When unstrained AlAs (zinc blende, F-43m) is measured, the highest zone-centre phonon is 363 cm⁻¹ (Raman). DFT-LDA predicts that wurtzite AlAs (P6₃mc) (+4.5% shear deformation between [0001] and [112̄0]) (remark: without LO-TO splitting) has a highest-frequency Γ mode without LO–TO splitting of 363 cm-1.

GFN1-xTB (tight binding) predicts that In4P2AsSb (R3m) has a volume of 28.6 A^3/atom.

optB88-vdW gives HfZrO4 (P-4m2) (+1.6% uniaxial strain along [001]) a calculated energy band gap of 4.27 eV.

GGA-PBEsol gives YTiFe4 (F-43m) (remark: doubtful) a density ρ of 7.174 g/cm^3, an avg. NN distance rNN of 2.583 Å, a unit cell dimension a of 6.934 Å and a mean Ti-site bond distance (CN = 16) of 2.906 Å.

PET-OMat-S (machine-learned potential) predicts that Mn2HgCd (Fm-3m) (+2.4% uniaxial strain along [111], other dimensions held) has a strain energy per atom of 4.476 meV per atom and a uniaxial stress σ (positive in tension) of 3.162 GPa.

PET-OMAD-S+D3(BJ) (machine-learned potential) predicts that Bi2 S1 Se1 Te1 (R3m) has a volume of 27.3 A^3/atom.

GGA-PBE predicts that a two-dimensional structure of S2 Se2 Sn1 W1 (remark: doubtful) has a DOS near EF (about ±0.2 eV) of 0.325 states/eV per atom.

GGA-PBE gives Mo1 Rh1 (R3̄m) a density ρ of 11.11 g/cm^3, an avg. NN distance rNN of 2.754 Å, a unit cell dimension a of 2.754 Å, a c lattice constant of 13.58 Å and a mean Rh-site bond distance (CN = 12) of 2.760 Å.